First-principles data

NiRu in Pm-3m by PET-OMat-S (machine-learned potential) → V/N 12 Å^3/atom
trigonal Ti3Mo3Al2C4 in No. 156, at p = 2.5 GPa by r²SCAN → density of states within about 0.4 eV of the Fermi energy 0.401 states/eV per atom
In3GaTe4, sheet, -3% biaxial strain in its plane by GLLB-SC → computed band gap 2.2 eV
monoclinic IrPtSi2 in No. 11, +1% isotropic strain within the (010) plane by GGA-PBEsol → maximum first-shell Pt–neighbour separation r_max 3.018 Å, strain along the (010) plane normal -0.940 %
A-type Y2O3 in No. 164, -1% isotropic strain within the (10-10) plane by GGA-PBEsol → wavenumber of the lowest-lying optical phonon at the Brillouin zone centre (negative if imaginary) 142.2 1/cm
VSn2S6, 2D form, both in-plane lattice constants changed by +2% by GGA-PBE → density of states within about 0.2 eV of the Fermi energy 0.363 states/eV per atom, spin polarisation near the Fermi level 94.54 %, max. atomic spin moment ms 0.890 Bohr magnetons
RbFePBr in Cc, +1% uniaxial strain along [001] by GGA-PBEsol (remark: doubtful) → V/N 26 Å^3/atom
hexagonal ordered W0.5Mo0.5SeTe in No. 187 by MS2 → computed band gap 0.5 eV
rhombohedral LaFeO3 in No. 167, -3% isotropic strain within the (0001) plane by CHGNet 0.3.0 (machine-learned potential) → V/N 12 Å^3/atom [experiment: unstrained LaFeO3 (Pnma): volume = 12.10 Å³/atom (50 K, diffraction)]
hexagonal-diamond Ge in No. 194 by GFN1-xTB (tight binding) → wavenumber of the lowest-lying optical phonon at the Brillouin zone centre (negative if imaginary) 48.37 1/cm
orthorhombic Hf2ZrNbO8 in No. 25, +1% isotropic strain within the (001) plane by PET-OMat-S (machine-learned potential) → V/N 11 Å^3/atom
orthorhombic Ca2Mg2OF6 in No. 59, +1% isotropic strain within the (001) plane by MACE-MPA-0 (machine-learned potential) → strain energy per atom 1.135 meV atom⁻¹, mean in-plane stress (negative in compression) 1.375 GPa
SnZnS2 in R3m by rev-vdW-DF2 → wavenumber of the lowest-lying optical phonon at the Brillouin zone centre (negative if imaginary) 39.67 1/cm
monoclinic Pt3Pd5Si8 in No. 8 by PET-OMat-S (machine-learned potential) → V/N 15 Å^3/atom
monoclinic YLuSi2O7 in No. 5, uniaxially strained by -1.6% along [001] by PET-MAD-S 1.6 (machine-learned potential) → strain energy per atom 1.250 meV atom⁻¹, uniaxial stress σ (positive in tension) -1.933 GPa
orthorhombic HfGeO4 in No. 59 by GGA-PBEsol → heat of formation -2.5 eV atom⁻¹
monoclinic ordered AlAs0.75Sb0.25 in No. 8 by r2SCAN+D4 → V/N 24 Å^3/atom
cubic double perovskite Ba2YNbO6 by r²SCAN → V/N 15 Å^3/atom [experiment: volume = 14.99 Å³/atom (diffraction)]
hexagonal NbSSe in No. 187 by PBE+D3(BJ) → density of states within about 0.2 eV of the Fermi energy 0.856 states/eV per atom
orthorhombic ordered Ga0.25Al0.75As in No. 38, +2.4% (100) biaxial strain, out-of-plane dimension fixed by GGA-PBEsol (remark: without LO-TO splitting) → highest Γ-point phonon frequency 359 1/cm
monoclinic ordered W0.5Mo0.5S1.5Se0.5 in No. 8, -1.5% isotropic strain within the (100) plane by LDA → hole conductivity effective mass (directional harmonic mean) 0.799 m_e
tetragonal Hf3SiO8 in No. 121 by GGA-PBEsol → V/N 10 Å^3/atom
monoclinic Li2VAlO4 in No. 10 by SevenNet-0 (machine-learned potential) (remark: without LO-TO splitting) → highest Γ-point phonon frequency 556 1/cm
monoclinic ordered In0.5Al0.5Sb in No. 8 by GGA-PBEsol → heat of formation 0.0 eV atom⁻¹
tetragonal Ge5Sn in No. 119 by LDA (remark: doubtful) → density of states within about 0.2 eV of the Fermi energy 0.053 states/eV per atom
Zn4InCrO7 in P63/mmc by PBE+U → net magnetization 0.2 μB per atom
orthorhombic B4N3As in No. 25, +0.5% isotropic strain within the (100) plane by GGA-PBEsol → maximum first-shell B–neighbour separation r_max 1.687 Å, strain along the (100) plane normal -0.283 %
monoclinic NiPt3Si4 in No. 6, +2.4% isotropic strain within the (001) plane by r2SCAN+rVV10 → computed band gap 0.0 eV
monoclinic YLuTa2O8 in No. 5 by GGA-PBEsol → hole conductivity effective mass (directional harmonic mean) 1.828 m_e
rhombohedral Ga2AlN3 in No. 146 by PBE+D3(BJ) → V/N 11 Å^3/atom
tetragonal CuIn in No. 123, P4/mmm before relaxation by PBE+D3(BJ) (remark: doubtful: it includes the strain energy of another functional's geometry) → heat of formation 0.2 eV atom⁻¹
trigonal ordered In0.5Ga0.5Se0.75Te0.25 in No. 156 by PBE+D3(BJ) (remark: doubtful: the gap is so narrow that the bands may be inverted) → average electron effective mass 0.06 m_e